Crystal, Space group, Case, Theory, Remark, Result, observed
In6P3AsSb2, "P3m1, #156", -, DFT-r2SCAN, -, a-axis lattice constant 4.350 Å; unit-cell parameter c 21.41 Å; ρ 5.207 g/cm3; mean NN distance 2.614 Å; minimum first-shell distance around P 2.549 Å; longest P–X distance (X = first-shell neighbor) 2.627 Å, -
Sn4H8N2S2, "C2/c, #15", (001) plane strained biaxially by +2%, rVV10, -, CBM effective mass 0.62 mₑ, -
Al6PSb5, "Pmmm, #47", -, DFT-HSE06, -, DOS within ~0.4 eV of E_F 0.404 states/eV per atom, -
InSnBi, "Fddd, #70", -, PET-OMat-S (machine-learned potential), -, lowest q = 0 optical phonon frequency ν_opt (minus sign if imaginary) -27.16 cm⁻¹, -
Ta2RhAuCo2Cd2, "P-4m2, #115", (110) plane strained biaxially by +3%, DFT-PBEsol, -, magnetic moment 0.12 μB per atom, -
CaZrN2, "R-3m, #166", -, PET-OMAD-S (machine-learned potential), -, "elastic stiffness coefficient c44 115.8 GPa; isotropic Poisson ratio (VRH) 0.191; speed of sound (longitudinal, polycrystalline) 8.094 km/s; polycrystalline shear wave velocity 5.004 km/s; Θ_D (elastic) 699.1 K", -
NiCu3Ru5, "Imm2, #44", (001) plane strained biaxially by +0.5%, MACE-MPA-0 (machine-learned potential), -, energy difference ΔE with respect to the unstrained lattice 0.812 meV/atom; mean in-plane stress σ_∥ (positive = tensile) 1.990 GPa, -
LuNiSi, "I41md, #109", -, DFT-HSE06, -, DOS within ~0.2 eV of E_F 0.450 states/eV per atom; G_Hill 52.74 GPa; Hill-averaged Young's modulus 138.1 GPa; elastic stiffness coefficient c11 180.5 GPa; elastic stiffness coefficient c12 70.44 GPa; elastic stiffness coefficient c13 95.93 GPa, -
Cs5KP2, "P-6m2, #187", -, DFT-PBEsol, -, mean atomic volume 41.8 Å^3/atom, -
ZrTi4Se10, "P-3m1, #164", -, DFT-r2SCAN, doubtful: it includes the strain energy of another functional's geometry, enthalpy of formation -1.33 eV atom⁻¹, -
Ga2AlN2P, "P63mc, #186", uniaxially strained by -3% along [1-100], r2SCAN+rVV10, -, mean lateral strain ε_lat 0.773 %, -
NiPt6In, "P4/mmm, #123", (100) plane strained biaxially by -1%, MACE-MPA-0 (machine-learned potential), -, energy difference ΔE with respect to the unstrained lattice 2.006 meV/atom; mean in-plane stress σ_∥ (positive = tensile) -2.108 GPa, -
Ge2SnSi3C6, P1, -, HSEsol, -, "calculated direct gap E_g,dir 1.928 eV", -
SnSTe, "P21/m, #11", -, DFT-HSE06, doubtful: it includes the strain energy of another functional's geometry, relative total energy (P2/m phase taken as zero) 21.75 meV/atom, -
CaSe (calcium monoselenide), "R-3m, #166", -, HSE06+D3, -, calculated E_gap 3.40 eV, CaSe (Fm-3m): band gap 3.85 eV
Mn3Ge, Pm-3n, on the lattice of Mo3Ge, DFT-r2SCAN, -, magnetic moment 2.80 μB per atom, "unstrained Mn3Ge (D0_22, I4/mmm): saturation moment per atom 0.23 μB (298 K, composition Mn3.4Ge)"
Mg2Cd3ZnS6, P2/m, -1% uniaxial strain along [001], WC, -, "calculated direct gap E_g,dir 0.874 eV", -
Ni6CuAgIn4, I4/mmm, -, PET-OMat-S (machine-learned potential), without LO-TO splitting, top zone-centre optical mode 221 cm⁻¹, -
VMo3S7Se, Cm, -3% uniaxial strain along [001], r2SCAN+D3(BJ), -, a-axis lattice constant 25.14 Å; length of lattice vector b 3.212 Å; unit-cell parameter c 5.359 Å; ρ 5.043 g/cm3; mean NN distance 2.369 Å; minimum first-shell distance around Se 2.497 Å, -
SrRu2Se6, "P-31m, #162", -, vdW-DF-cx, -, DOS within ~0.2 eV of E_F 0.396 states/eV per atom, -
RuPdSb, "F-43m, #216", -, r2SCAN+rVV10, -, calculated E_gap 0.00 eV, -
ScTaC2, Pmmn, -1% uniaxial strain along [100], DFT-r2SCAN, -, mean atomic volume 11.7 Å^3/atom, -
Ge3Si4C3, "R3m, #160", under 3 GPa, DFT-r2SCAN, -, a-axis lattice constant 3.399 Å; unit-cell parameter c 43.82 Å; ρ 4.161 g/cm3; mean NN distance 1.979 Å; minimum first-shell distance around Ge 2.068 Å; longest Ge–X distance (X = first-shell neighbor) 2.396 Å, -
chalcopyrite cadmium germanium diarsenide, -, (110) plane strained biaxially by -1.5%, DFT-PBEsol, -, a-axis lattice constant 5.931 Å; unit-cell parameter c 11.16 Å; ρ 5.668 g/cm3; mean NN distance 2.472 Å; minimum first-shell distance around As 2.430 Å; longest As–X distance (X = first-shell neighbor) 2.615 Å, "unstrained CdGeAs2 (I-42d): density 5.6 g/cm³ (crystalline state); unstrained CdGeAs2 (tetragonal, I-42d): a = 5.943, c = 11.217 Å"
ZrPt2Se6, "C2/m, #12", (001) plane strained biaxially by -1.2%, TM, -, "calculated direct gap E_g,dir 0.676 eV", -
Sr2TeSeV4O16, "C2/m, #12", uniaxially strained by +1.5% along [100], DFT-HSE06, -, "calculated direct gap E_g,dir 2.561 eV", -
K2CaCl4, "I4/mmm, #139", -, TPSS, -, enthalpy of formation -2.19 eV atom⁻¹, -
CuZnO2, "P3m1, #156", uniaxially strained by -1% along [1-100], PET-OMat-S (machine-learned potential), -, energy difference ΔE with respect to the unstrained lattice 0.341 meV/atom; stress along the uniaxial loading direction (positive for tension) -0.939 GPa, -
VMnCoGe, P4mm, -, DFT (LDA), -, mean atomic volume 11.3 Å^3/atom, -
Mn2CuGa, "F-43m, #216", -, DFT-PBEsol, -, magnetic moment 0.08 μB per atom, -
BiSb3S3Te3, "Imm2, #44", -, revTPSS, -, DOS within ~0.2 eV of E_F 0.553 states/eV per atom, -
HfAgSi2, P4/nmm, on the lattice of HfCuSi2, DFT-r2SCAN, -, "elastic stiffness coefficient c33 256.7 GPa; elastic stiffness coefficient c44 110.3 GPa; isotropic Poisson ratio (VRH) 0.277; speed of sound (longitudinal, polycrystalline) 5.886 km/s; polycrystalline shear wave velocity 3.271 km/s; Θ_D (elastic) 439.2 K", -